Computed values

Calculations on a two-dimensional structure of FeSe4Ta (No. 8) (2 layers) with PBE+D3(BJ) (remark: doubtful) yield a workfunction of 4.70 eV.
With r2SCAN+rVV10, we obtain for the (100) surface of FeAs2 (Pnnm) (13.1 Å film) a workfunction of 4.91 eV.
Calculations on a two-dimensional structure of InP (No. 129) (4 layers) with PBE+D3 yield a workfunction of 5.62 eV. As measured, InP (zincblende, F-43m) has a work function of 4.65 eV.
Calculations on a CSeTa2(0 1 0) slab (No. 44) (6.4 Å film) with r2SCAN meta-GGA yield a workfunction of 4.73 eV.
With vdW-DF-C09, we obtain for a GeSi3Ti2(1 0 0) slab (No. 5) (4.2 Å film) a workfunction of 4.22 eV.
Calculations on the (010) surface of Ga3As2Sb (Imm2) (6.3 Å film) with DFT (PBE) yield a workfunction of 4.55 eV.
With DFT (PBEsol), we obtain for a C2MoSi(11-20) slab (No. 156) (9.3 Å film) a workfunction of 4.60 eV.
With DFT-LDA, we obtain for a two-dimensional structure of C (No. 69) (5 layers) a workfunction of 4.66 eV. Experimentally, C (P63/mmc) has a work function of 4.8 eV (film, 7 layers, Kelvin probe force microscopy in ultra-high vacuum).
With r2SCAN+rVV10, we obtain for a CoSn2(1 0 1) slab (No. 140) (4.1 Å film) a workfunction of 4.54 eV.
With DFT-LDA, we obtain for a ThCr2Si2-type As2BaCo2(1 0 1) slab (11.4 Å film) a workfunction of 3.94 eV.
Calculations on a Ta(1 1 0) slab (No. 229) (13.9 Å film) with rSCAN yield a workfunction of 4.92 eV. When it is measured, the work function is 4.75 eV (single crystal, (110) face, thermionic emission).
Calculations on a two-dimensional structure of HfSeTe (No. 156) (2 layers) with rSCAN yield a workfunction of 4.86 eV.